DFT results

## Co2 Si2 Zr1 in I4/mmm
r2SCAN results
lattice constant a: 3.721 Å
lattice constant c: 9.596 Å
density: 6.632 g/cm³
mean distance to the nearest neighbour: 2.357 Å
mean distance from Si to its 5 nearest neighbours: 2.251 Å

## CaCoSi in P4/nmm
PBEsol results
lattice constant a: 3.865 Å
lattice constant c: 7.287 Å
density: 3.877 g/cm³
mean distance to the nearest neighbour: 2.500 Å
mean distance from Si to its 4 nearest neighbours: 2.265 Å
experiment: a = 3.977, c = 7.089 Å (X-ray diffraction)

## ordered MgS₀.₅Te₀.₅ in I4̄2d
HSE06 results
lattice constant a: 6.068 Å
lattice constant c: 11.98 Å
density: 3.135 g/cm³
mean distance to the nearest neighbour: 2.549 Å
mean distance from Mg to its 4 nearest neighbours: 2.625 Å

## Cl1 Pr1 S1 in P4/nmm
PBEsol results
lattice constant a: 4.172 Å
lattice constant c: 7.439 Å
density: 5.346 g/cm³
mean distance to the nearest neighbour: 2.809 Å
mean distance from Pr to its 9 nearest neighbours: 2.937 Å

## ordered Hf₀.₅Ti₀.₅Br₃ in P3̄1m
r2SCAN+D3(BJ) results
lattice constant a: 6.671 Å
lattice constant c: 6.079 Å
density: 5.001 g/cm³
mean distance to the nearest neighbour: 2.606 Å
mean distance from Br to its 2 nearest neighbours: 2.615 Å

## Mn₂B (dimanganese boride) in I4/mcm
PBEsol results
lattice constant a: 5.011 Å
lattice constant c: 4.063 Å
density: 7.858 g/cm³
mean distance to the nearest neighbour: 2.105 Å
mean distance from B to its 10 nearest neighbours: 2.120 Å
experiment: a = 5.148, c = 4.208 Å (CuAl2 type, X-ray diffraction), density 7.19 g/cm³ (CuAl2 type, X-ray density, X-ray diffraction)

## Ca1 Cu2 Mg1 in P4/mmm
r2SCAN results
lattice constant a: 3.351 Å
lattice constant c: 6.639 Å
density: 4.264 g/cm³
mean distance to the nearest neighbour: 2.768 Å
mean distance from Ca to its 14 nearest neighbours: 3.205 Å

## H2 S2 Sr1, sheet, two layers, parallel, H over Sr
HSE06+D3 results
lattice constant a: 4.640 Å
height between the outermost atoms: 11.80 Å
spacing of the two layers' centres: 6.388 Å